Within HSE06, ordered Ba₀.₅Sr₀.₅ in Pm3̄m, cubic is found to have an average volume per atom of 62 A^3/atom.
1T-PtS₂ was studied in GFN1-xTB (tight binding) (remark: doubtful: it relaxed to a cell whose proportions differ from the given one's by over 8%), where its frequency of the lowest Γ-point optical mode (negative values denote imaginary frequencies) equals -203.7 cm^-1.
Sr3Fe2O5 in Immm was studied in r2SCAN+rVV10, where its density of electronic states g(E) within roughly 0.2 eV on either side of the Fermi level equals 0.212 states/eV per atom, its spin polarisation near the Fermi level equals -52.03 % and its highest spin moment of any atom equals 3.330 Bohr magnetons. Measurements on it find an ordered moment of 2.76 μB (for Fe, 1.4 K, neutron powder diffraction).
TiSiC2 in R3m (+0.5% uniaxial strain along [0001]) was studied in WC, where its total energy per atom referenced to zero strain equals 0.289 meV/atom and its uniaxial tensile stress (negative in compression) equals 1.637 GPa.
Within GW (G₀W₀@HSE06), Al₃As₂N in I4̄m2, tetragonal is found to have a calculated smallest direct gap of 1.345 eV.
ordered Cd₀.₂₅Zn₀.₇₅S in P4̄m2, tetragonal (with the lattice vectors of CdZn₃Se₄) was studied in HSE12+SOC, where its calculated Eg equals 2.6 eV. As measured, Cd0.25Zn0.75S (alloy, P63mc) has a band gap of 3.2 eV (film, optical absorption).
the Sr-La-Fe compound SrLaFe in Cmcm, orthorhombic was studied in HSE06 (remark: doubtful: it relaxed to a cell whose proportions differ from the given one's by over 8%), where its net magnetization equals 0.5 Bohr magnetons per atom.
Within LDA, the V-Mo-Zn compound V₂MoZn in Immm, orthorhombic is found to have a density of electronic states g(E) within roughly 0.4 eV on either side of the Fermi level of 0.971 states/eV per atom.
Within r2SCAN, AlAsOZn in Pca2₁, orthorhombic (remark: without LO-TO splitting) is found to have a maximum zone-center phonon frequency (no LO-TO splitting) of 641 cm^-1.
Within PET-OMat-S (machine-learned potential), CaSSeZn in P4̄m2, tetragonal (remark: without LO-TO splitting) is found to have a maximum zone-center phonon frequency (no LO-TO splitting) of 321 cm^-1.
Within HSE06, the Mn-In-Sn compound Mn₂InSn in P4/mmm, tetragonal (remark: not the ground state) is found to have a density of electronic states g(E) within roughly 0.2 eV on either side of the Fermi level of 0.375 states/eV per atom, a spin polarisation near the Fermi level of -15.69 % and a highest spin moment of any atom of 4.546 Bohr magnetons.
the silver oxide Ag₂O₃ in Fdd2, orthorhombic ((100) in-plane biaxial strain of -3%, no out-of-plane cell relaxation) was studied in PBEsol, where its calculated Eg equals 0.5 eV.
Within rVV10, Au₄H₄SSe₃ in Cm, monoclinic is found to have a hole conductivity effective mass (directional harmonic mean) of 0.376 m0, an arithmetic mean of the Voigt and Reuss shear moduli of 3.09 GPa, a VRH Young's modulus of 8.84 GPa, a maximum zone-centre vibrational frequency of the computational cell of 2438 cm^-1 and a Poisson's ratio (Voigt–Reuss–Hill average) of 0.428.
the titanium nickel silicide TiNi₂Si₂ in Fmmm, orthorhombic was studied in r2SCAN, where its average volume per atom equals 13 A^3/atom.
Cd2Al2Se3Te2 in P-3m1 (on the lattice of Mg2Al2Se3Te2) was studied in r2SCAN+D3(BJ) (remark: without LO-TO splitting), where its maximum zone-center phonon frequency (no LO-TO splitting) equals 476 cm^-1.
Within PET-OMat-S (machine-learned potential), the zirconium molybdenum nitride ZrMoN₂ in Amm2, orthorhombic is found to have an incompressibility of 274 GPa.
Within HSE06, the Ir-Cu-Al compound Ir₂CuAl₆ in P3̄m1, trigonal is found to have a density of electronic states g(E) within roughly 0.2 eV on either side of the Fermi level of 0.376 states/eV per atom.
Zn4AsPN6 in Cm was studied in PBEsol, where its incompressibility equals 178 GPa.
AsPRb₂Zn₂ in P6̄m2, hexagonal was studied in WC, where its average volume per atom equals 27 A^3/atom.
the Mn-Fe-Ga compound MnFe₂Ga₃ in Cmmm, orthorhombic was studied in MS1 (remark: doubtful: it includes the strain energy of another functional's geometry), where its E_form equals -0.2 eV/atom.
Cd₃Hg₂S₄Te in Imm2, orthorhombic (pressure: 4 GPa) was studied in r2SCAN, where its longest S bond length in the first coordination shell equals 2.536 Å and its ΔV/V equals -6.143 %.
AuBrClINa₄ in P2/m, monoclinic (uniaxial ε_[001] = +1.6%, ε⊥ = 0) was studied in HSE06, where its calculated smallest direct gap equals 2.865 eV.
Within PET-OMat-S (machine-learned potential), the zinc gallium tin arsenide ZnGa₂SnAs₄ in I4̄2m, tetragonal is found to have an arithmetic mean of the Voigt and Reuss shear moduli of 31.46 GPa, a VRH Young's modulus of 79.26 GPa, an elastic tensor component C11 of 82.28 GPa, an elastic tensor component C12 of 41.75 GPa, an elastic tensor component C13 of 40.40 GPa and an elastic tensor component C33 of 84.65 GPa.
Within LDA, CdCu₂S₂Se₂Sn in C2, monoclinic (biaxial ε∥ = -0.75%, (001) plane) is found to have a total energy per atom referenced to zero strain of 0.697 meV/atom and an average in-plane stress (tensile positive) of -0.685 GPa.
Within SCAN, Cl₂FLu in C2/c, monoclinic (pressure: 12 GPa) is found to have a calculated smallest direct gap of 5.372 eV.
FeMn3B2 in Fmm2 (+2% biaxial strain in the (001) plane, other dimensions held) was studied in PET-OMat-S (machine-learned potential), where its frequency of the lowest Γ-point optical mode (negative values denote imaginary frequencies) equals 163.8 cm^-1.
Within r2SCAN+D4, BrCa₂ClO₂ in C2/m, monoclinic (remark: doubtful: it includes the strain energy of another functional's geometry) is found to have an energy of mixing ΔE_mix (reference states: CaOCl and CaOBr, both in space group C2/m) of -0.996 meV/atom.
Within rVV10, the strontium cadmium iodide Sr₂CdI₆ in P3̄1m, trigonal (pressure: 1.5 GPa) (remark: without LO-TO splitting) is found to have a maximum zone-center phonon frequency (no LO-TO splitting) of 149 cm^-1.
the beryllium zinc cadmium selenide BeZnCd₄Se₆ in Cm, monoclinic (with the lattice vectors of BeZnCd₄S₆) was studied in GW (G₀W₀@r2SCAN), where its calculated Eg equals 2.7 eV.
Within PBEsol, Mg6S5 in C2/m is found to have a frequency of the lowest Γ-point optical mode (negative values denote imaginary frequencies) of 107.0 cm^-1, a mean electronic dielectric constant ε∞ of 8.562, an average κL at room temperature of 4.199 W/m·K, a lattice thermal conductivity (κxx + κyy + κzz)/3 at room temperature with one isotope per element of 4.237 W/m·K and a long-wavelength index of refraction (isotropic average) of 2.926.
Within HISS, the W-Mo-Ir-Co compound WMoIrCo in Pmmm, orthorhombic (biaxial ε∥ = +1.2%, (001) plane) is found to have a calculated Eg of 0.0 eV.
Al₂NP in Pmc2₁, orthorhombic (-1.5% [010] uniaxial strain) was studied in WC, where its total energy per atom referenced to zero strain equals 1.645 meV/atom and its uniaxial tensile stress (negative in compression) equals -2.347 GPa.